formula, space group, method, volume [Å³/atom], observed
orthorhombic BN, Fmm2, r²SCAN+rVV10, 8.9, BN (F-43m): volume 5.91 Å³/atom (diffraction)